DFT results

At the DFT-PBEsol level, half-Heusler MgAuSn (F-43m) (at 1.5 GPa) shows a theoretical band gap of 0.00 eV.
At the PET-OMat-S+D3(BJ) (machine-learned potential) level, chalcopyrite copper indium diselenide (-1.5% (001) biaxial strain) shows a lowest optical phonon at the zone centre (negative if imaginary) of 48.42 cm⁻¹.
According to PBE0, Ba3Ti2SnO9 (Amm2) has a theoretical smallest direct gap of 4.761 eV.
According to DFT-r2SCAN, rhombohedral MnFeCo3Ni3 (#166) has a theoretical band gap of 0.00 eV.
At the DFT-PBEsol level, Ca2BiNbO6 (Amm2) (on the lattice of Sr2BiNbO6) shows an electron effective mass of 1.04 m_e.
At the DFT-PBEsol level, hexagonal BaScBO3F2 (#190) shows a volume of 12.7 Å³/atom.
According to DFT-PBEsol, tetragonal Ba2HfZrO6 (#123) (uniaxial strain ε = -1.5% along [110]) has a static dielectric constant of 52.8.
According to DFT-PBEsol, monoclinic HfZr2O6 (#5) has a mean distance from the Zr site to its 4 nearest neighbours of 1.957 Å.
At the RPBE level, hexagonal La5In3 (#193) (remark: doubtful: it includes the strain energy of another functional's geometry) shows a formation energy of -0.35 eV/atom.
According to DFT-r2SCAN, monoclinic Al4SbPAs2 (#6) has a volume of 23.8 Å³/atom.
At the HSE06@PBE level, monoclinic Na5LiF6 (#12) (uniaxial strain ε = -1% along [100]) shows a theoretical band gap of 8.50 eV.
At the DFT (LDA) level, rhombohedral ordered CdS0.5Se0.5 (#166) shows an elastic constant C33 of 121.8 GPa, an elastic constant C44 of 42.05 GPa, a Poisson's ratio (Hill average) of 0.306, a longitudinal speed of sound in a polycrystal of 4.369 km/s, a transverse speed of sound in a polycrystal of 2.308 km/s and an elastic Debye temperature of 279.8 K.
At the DFT-PBEsol level, tetragonal AgH2N (#82) shows a formation energy of 0.12 eV/atom.
According to DFT-PBE, orthorhombic IrPdSi2 (#26) has a density of states within about 0.2 eV of the Fermi level of 0.204 states/eV per atom.
At the mBJ level, NaCrSe2 (R-3m) (+3% biaxial strain in the (0001) plane, other dimensions held) shows a magnetic moment of 0.75 μB/atom. Measurements on unstrained NaCrSe2 (R-3m) find a saturation moment per atom of 0.75 μB (single crystal, in a saturating field, 2 K, SQUID magnetometry).
At the DFT (LDA) level, a freestanding sheet of HfZrSeS3O2 (both in-plane lattice constants changed by +1%) shows a hole mass (harmonic mean over directions) of 0.358 m_e, an energy relative to the unstrained cell of 1.611 meV/atom and a mean in-plane stress, positive in tension of 1.331 N/m.